Calculated properties

With SCAN, we obtain for KSbSe2 (space group P2/c) a computed band gap Eg of 1.3 eV.
As measured, LuNi2B2C (I4/mmm) has a band gap of 0 eV (a metal, no gap). Calculations on LuNi2B2C (space group Fmmm) with SCAN yield a computed band gap Eg of 0.0 eV.